DFT results

According to GGA-PBE, L10 NiFe (P4/mmm) has a lowest zone-centre optic mode frequency (negative when imaginary) of 201.0 cm⁻¹.
According to GGA-PBEsol, HfV$_4$N$_5$ (Immm) has a volume of 9 Å^3/atom.
When Ni2Si (Pnma) is measured, the formation enthalpy is -33.6 kcal/mol (298 K). According to GGA-PBEsol, Ni2Si (P-62m) has a ΔH$_f$ of -0.6 eV per atom.
At the PBE+D3(BJ) level, VSnSe$_4$ (P2/m) shows a ⟨d⟩ from the Se site to its 3 NNs of 2.621 Å.
According to DFT-LDA, InAlNSb (P3m1) has a D(E) averaged from about 0.2 eV below to about 0.2 eV above E$_F$ of 0.230 states/eV per atom.
According to GGA-PBEsol, AgLi$_5$AlSn (R3m) (-2.4% axial strain along [0001] at fixed cross-section) has an average nearest-neighbor distance ⟨d$_{NN}$⟩ of 2.681 Å, a d$_{min}$(Al–first shell) of 2.597 Å and a longest Al bond length in the first coordination shell of 2.781 Å.
At the GGA-PBEsol level, diamond (C) ((111) plane strained biaxially by -0.5%) shows an E$_{strain}$ of 1.210 meV per atom and a half-trace of the in-plane stress tensor (compression negative) of -6.519 GPa.
According to GGA-PBEsol, Sc$_3$In$_2$N$_5$ (R-3m) (-3.6% axial strain along [0001] at fixed cross-section) has a CBM effective mass of 0.63 mₑ.
At the r2SCAN meta-GGA level, TiHfCN (Pm) (uniaxially strained by +1.6% along [001]) shows a length of lattice vector a of 6.313 Å, a unit-cell edge length b of 4.407 Å, a length of lattice vector c of 7.154 Å, a theoretical density of 9.429 g/cm^3, an average nearest-neighbor distance ⟨d$_{NN}$⟩ of 2.185 Å and a d$_{min}$(Hf–first shell) of 2.204 Å.
At the SevenNet-l3i5 (machine-learned potential) level, Al$_4$O$_3$ (P2$_1$/m) (remark: doubtful: it includes the strain energy of another functional's geometry) shows a ΔH$_f$ of -1.8 eV per atom.
At the r2SCAN meta-GGA level, MnZrO3 (R3c) (remark: not the ground state) shows a magnetic moment of 1.0 μB/atom.
Measurements on HfN (Fm-3m) find a shear modulus of 202 GPa (cubic), a Young's modulus of 498 GPa (rock salt, orientation average from single-crystal elastic constants), a C11 of 679 GPa (295 K, neutron scattering) and a C12 of 119 GPa (rock salt). At the GGA-PBE level, rock-salt HfN shows a D(E) averaged from about 0.2 eV below to about 0.2 eV above E$_F$ of 0.311 states/eV per atom, a ⟨v$_F$⟩ of 10.71 10⁵ m/s, a Voigt–Reuss–Hill shear modulus of 155.6 GPa, an E$_{Hill}$ of 392.0 GPa, a stiffness matrix element C11 of 589.4 GPa and a stiffness matrix element C12 of 113.1 GPa.
At the PET-MAD-S 1.6 (machine-learned potential) level, K$_2$CdHgCl$_6$ (P4/mmm) (under 4.5 GPa pressure) shows a volume of 26 Å^3/atom.
At the GGA-PBE level, nitratine (NaNO$_3$) (R-3c) ((0001) plane strained biaxially by +0.75%) shows a calculated electronic band gap of 3.0 eV.
At the GGA-PBEsol level, ScYN$_2$ (P3m1) shows a static dielectric constant of 17.
According to MACE-MPA-0 (machine-learned potential), B$_2$CoNi (P4/mmm) (remark: without LO-TO splitting) has a maximum zone-center phonon frequency (no LO-TO splitting) of 490 cm⁻¹.
At the GGA-PBE level, ZrSi3O8 (R3m) (at 1.5 GPa) shows a length of lattice vector a of 5.440 Å, a length of lattice vector c of 28.03 Å, a theoretical density of 2.104 g/cm^3 and an average nearest-neighbor distance ⟨d$_{NN}$⟩ of 1.642 Å.
At the vdW-DF level, CuSnO2 (P4mm) (remark: doubtful: it relaxed to a cell whose proportions differ from the given one's by over 8%) shows a volume of 17 Å^3/atom.
According to SevenNet-l3i5 (machine-learned potential), YSc6GaN8 (Pm) has a ΔH$_f$ of -1.6 eV per atom.
At the PBEsol+SOC level, a free-standing 2D crystal of Sn$_3$S$_2$Se$_4$ (isotropic in-plane strain of +0.8%) (remark: doubtful) shows a valence band maximum below the vacuum level of 6.0 eV.
According to DFT-LDA, Ba2LaSbO6 (R-3) (-1% biaxial strain in the (0001) plane) has a volume of 15 Å^3/atom.
According to GGA-PBE, Ca4Mn4P3 (Cmcm) has a length of lattice vector a of 4.036 Å, a unit-cell edge length b of 10.80 Å and a length of lattice vector c of 19.25 Å.
According to GGA-PBEsol, Ta$_2$O$_5$ (Cmmm) (uniaxially strained by +4.5% along [100]) has a longest O bond length in the first coordination shell of 2.150 Å and a ⟨ε$_⊥$⟩ of -1.156 %.
According to GGA-PBEsol, RuNiGe2 (P4/mmm) (+3.6% shear strain between [110] and [001]) has a calculated electronic band gap of 0.0 eV.
At the GGA-PBE level, PbZnSSe (Pmm2) shows a length of lattice vector a of 4.137 Å, a unit-cell edge length b of 5.550 Å, a length of lattice vector c of 4.614 Å, a theoretical density of 6.013 g/cm^3 and an average nearest-neighbor distance ⟨d$_{NN}$⟩ of 2.593 Å.
According to LAK, IrC (Pnma) has a D(E) averaged from about 0.2 eV below to about 0.2 eV above E$_F$ of 0.257 states/eV per atom.
At the GGA-PBE level, MgCd$_3$Zn$_3$O$_7$ (Cm) (uniaxially strained by -0.8% along [001]) shows a length of lattice vector a of 14.91 Å, a unit-cell edge length b of 3.408 Å, a length of lattice vector c of 8.337 Å, a theoretical density of 5.636 g/cm^3, an average nearest-neighbor distance ⟨d$_{NN}$⟩ of 2.056 Å and a d$_{min}$(Zn–first shell) of 1.987 Å.
At the GGA-PBEsol level, RuCo$_2$NiSi$_8$ (C2/m) shows a D(E) averaged from about 0.4 eV below to about 0.4 eV above E$_F$ of 0.361 states/eV per atom.
According to RPBE, Zr$_8$C$_3$N$_5$ (Cm) (remark: doubtful: it includes the strain energy of another functional's geometry) has a ΔH$_f$ of -1.4 eV per atom.
As measured, BePd (Pm-3m) has a volume of 11.13 Å³/atom (diffraction). At the GGA-PBEsol level, B2 BePd shows a volume of 11 Å^3/atom.
At the vdW-DF-C09 level, AgO$_4$I (I-42m) ((001) plane strained biaxially by +0.5%) shows an E$_{strain}$ of 0.213 meV per atom and a half-trace of the in-plane stress tensor (compression negative) of 0.442 GPa.
According to MACE-MPA-0+D3(BJ) (machine-learned potential), SnZn$_5$S$_6$ (P3m1) has a volume of 21 Å^3/atom.